Simulation summary

Crystal  Symmetry  Case  experimental value  Method  Remark  Cell volume per atom [Å³ per atom]
TaSbV2O10  P4  -0.8% biaxial strain in the (001) plane  -  PET-OMat-S+D3(BJ) (machine-learned potential)  -  12.8
TaGe  F-43m  -  -  LAK  -  25.9
Au1 Li3  Fm3̄m, cubic  -  volume = 15.64 Å³/atom (diffraction)  PBE+D3(BJ)  -  14.4
ordered CdSe₀.₅Te₀.₅  P3m1, trigonal  (0001)-plane biaxial strain: -1.6%  -  bond-order (force field)  -  30.1
Al1 Ga1 In1 Sb3  P3m1, trigonal  +0.75% [11̄00] uniaxial strain  -  r²SCAN  -  31.2
Bi2 Fe1 O6 Sc1  R3, rhombohedral  -0.75% [0001] uniaxial strain  -  PET-OMat-S (machine-learned potential)  not the ground state  13.4
Fe2 Li1 Na1 Sb2  P4mm, tetragonal  -  -  MACE-MPA-0 (machine-learned potential)  -  20.5
ordered Sn₀.₂Ge₀.₄Si₀.₄  R3m, rhombohedral  -  -  r²SCAN  -  24.0
Co21Ga2C6  Fm-3m  -  -  GGA-PBE  -  9.5
Mo1 Te4 Ti1  P2₁/m, monoclinic  (001)-plane biaxial strain: +1.5%  -  PBE+D3(BJ)  -  25.3
layered perovskite Sr₂MoO₄  -  -  -  CHGNet 0.3.0 (machine-learned potential)  -  15.0
ordered Sn₀.₂Si₀.₈  Imma, orthorhombic  -  -  GGA-PBE  -  23.1
C3 Nb3 Si1 V1  P3m1, trigonal  -3% [11̄00] uniaxial strain  -  PET-OMAD-S (machine-learned potential)  -  11.6
rutile WO₂  P4₂/mnm, tetragonal  -  WO2 (P21/c): volume = 11.09 Å³/atom (diffraction)  GGA-PBE  -  11.3
Co1 Cu2 Ni2  R3m, rhombohedral  5 GPa  -  PET-OMat-S (machine-learned potential)  -  10.9
Ba2 P2 Pb1  Cmc2₁, orthorhombic  -  -  LDA  -  30.3
Mg1 Te3 Zn2  P3m1, trigonal  -  -  GGA-PBEsol  -  29.7
Ag1 Al3  Pm3̄m, cubic  -  -  GGA-PBEsol  -  16.4
C1 Ge3 Si1  R3m, rhombohedral  -3% [0001] uniaxial strain  -  PET-OMat-S (machine-learned potential)  -  18.0
Sn3Si5Ge8  Cm  Cm order with 29% unlike pairs  -  GGA-PBE  -  24.8
ordered GaAs₀.₂₅Sb₀.₇₅  P4̄m2, tetragonal  -  -  PET-MAD-S 1.6 (machine-learned potential)  -  27.3
SiSn  P3m1  -  -  MACE-MPA-0 (machine-learned potential)  -  27.3
Cu2 In2 S1 Se3  C2, monoclinic  -  -  MACE-MPA-0 (machine-learned potential)  -  24.5
rutile MoO₂  P4₂/mnm, tetragonal  -  volume = 11.02 Å³/atom (diffraction)  MACE-MPA-0 (machine-learned potential)  -  12.2